WZn₃O₆ (P4̄2₁m)
functional: r2SCAN+rVV10
V/N: 11.5 Å³ per atom

MgScInS4 (Imma), (001) surface
functional: r2SCAN+rVV10
surface energy σ: 0.68 J m-2

InRa₂Sb₂F (P4₂/mcm)
functional: HSE06
theoretical lowest direct bandgap: 1.58 eV
theoretical E_g^SOC: 1.20 eV

TiAlAcSrO₆ (P4/nmm)
functional: HSE06
V/N: 11.6 Å³ per atom

SrBi4Ti4O15 (Cmc21)
functional: r2SCAN
E_form: -2.53 eV/atom

LaGd (P63/mmc), (20-21) surface
functional: r2SCAN
WF: 3.08 eV

Ruddlesden-Popper barium orthoplumbate (I4/mmm)
functional: r2SCAN+rVV10
V/N: 17.6 Å³ per atom
expt.: volume = 17.44 Å³/atom (diffraction)

Ru₂MgCa₃NaSi₂ (P4/nmm)
functional: r2SCAN+rVV10
bulk modulus B_0: 34 GPa

tetragonal tungsten monoboride, neutral vacancy on the W sublattice, tungsten-rich environment
functional: r2SCAN
defect formation energy: 1.26 eV

Na₂Si₃O₇ (sodium trisilicate) (Cmc2₁)
functional: r2SCAN
V/N: 13.8 Å³ per atom

Bi₃Na₃Se₄S₂ (P3̄m1)
functional: r2SCAN+rVV10
E_form: -0.87 eV/atom

Sr3In (Pnma)
functional: r2SCAN
bulk modulus B_0: 18 GPa